{"formula": "sample of SnSe grown at 300 °C (anion share 1) with 10^18.52 K and 10^18.4 Pb dopant atoms per cubic centimeter", "xc": "r2SCAN", "log10 of the hole concentration in cm⁻³": 19.38, "acceptor ionisation energy [eV]": 0.00177, "log10 dopant solubility [cm^-3]": 17.52, "supersaturation Δμ [eV]": 0.116}
{"formula": "GaAs: GaAs with 1 As, 1 Zn and 1 H added, and 2 Ga removed, in charge state −2, structure 2443e4", "xc": "PBEsol", "total energy change from the initial state [eV]": -3.29}
{"formula": "thallium tetrafluoroaluminate (TlAlF4)", "sg": "C2/c", "xc": "r2SCAN+rVV10", "EST(h⁺) [eV]": 1.04, "depth of the hole polaron level [eV]": 2.53, "hole hopping activation energy Ea [eV]": 0.20}
{"formula": "La2ZnO4", "sg": "I4/mmm", "xc": "the study of doping limits (r2SCAN, against HSE06's band edges)", "Fermi-level limit for hole doping, measured upward from the top of the valence band [eV]": 0.36, "CBM energy minus n-type Fermi-level pinning energy [eV]": 0.15}
{"formula": "Mg2Zn11", "sg": "Pm-3", "xc": "PBEsol", "ρ [g/cm³]": 6.53, "DOS at the Fermi level [per eV per atom]": 0.22}
{"formula": "(001) As6Co4K3W2 surface", "sg": "I4/mmm", "case": "NM calculation", "xc": "r2SCAN", "surface formation energy [J/m^2]": 0.4}
{"formula": "Lu3Pd4", "sg": "R-3", "case": "hydrogen at an interstitial site", "xc": "r2SCAN", "binding energy of a single interstitial H atom [eV]": 0.04, "ΔV on adding one H atom [Å³]": 2.4, "change in total magnetization of the cell upon insertion of one H atom [μB]": 0.00}
{"formula": "H6Mg2Sr", "sg": "P4/mmm", "xc": "r2SCAN", "mean atomic volume [Å^3/atom]": 13}
{"formula": "(021) Ca2InN surface", "sg": "Cmcm", "xc": "r2SCAN+rVV10", "surface formation energy [J/m^2]": 0.9}
{"formula": "thulium orthoborate (TmBO3)", "sg": "Cmcm", "experiment": "TmBO3 (P63/mcm): volume = 10.88 Å³/atom (diffraction)", "xc": "r2SCAN", "mean atomic volume [Å^3/atom]": 10}
{"formula": "(20-21) In2KPd3 surface", "sg": "P6/mmm", "xc": "r2SCAN", "surface formation energy [J/m^2]": 0.9}
{"formula": "SrPdAs", "sg": "P63/mmc", "case": "(10-12) surface", "xc": "r2SCAN", "surface formation energy [J/m^2]": 0.8}
{"formula": "(11-21) hexagonal CoNiP surface", "sg": "P-62m", "xc": "RPBE", "remark": "on the NiP side of (11−21), nearest to Co and P", "RPBE energy barrier for dissociative chemisorption of N2(g) [eV]": 2.44, "ΔE‡(N2* dissociation, RPBE) [eV]": 2.59, "RPBE transition-state energy for N2 dissociation [eV]": 2.44, "dissociative chemisorption energy of N2 with fragments on neighbouring sites at the RPBE level [eV]": 0.97}
{"formula": "TaO(AsO4)", "sg": "P4/n", "case": "neutral O vacancy", "xc": "r2SCAN", "change in net magnetic moment per vacancy [μB]": 0.00}
{"formula": "aluminium antimonate (AlSbO4)", "sg": "P21212", "case": "(102)-oriented surface", "xc": "r2SCAN+rVV10", "surface formation energy [J/m^2]": 2.0}
{"formula": "Ga4HfMoV", "sg": "I-4m2", "xc": "r2SCAN", "heat of formation [eV per atom]": -0.4}